Task: estimate the DD-RSH-CAM with spin-orbit coupling result for Ag2InGaTe4 (I-4).
Answer: calculated band gap 1.17 eV
Experiment gives AgGa0.5In0.5Te2 (alloy, I-42d) a band gap of 1.16 eV (film, 295 K, optical absorption edge).

Q: What does DFT (r2SCAN) give for the (201) facet of CaPt4Ga2 (#136)?
A: The surface energy is 1.41 J/m².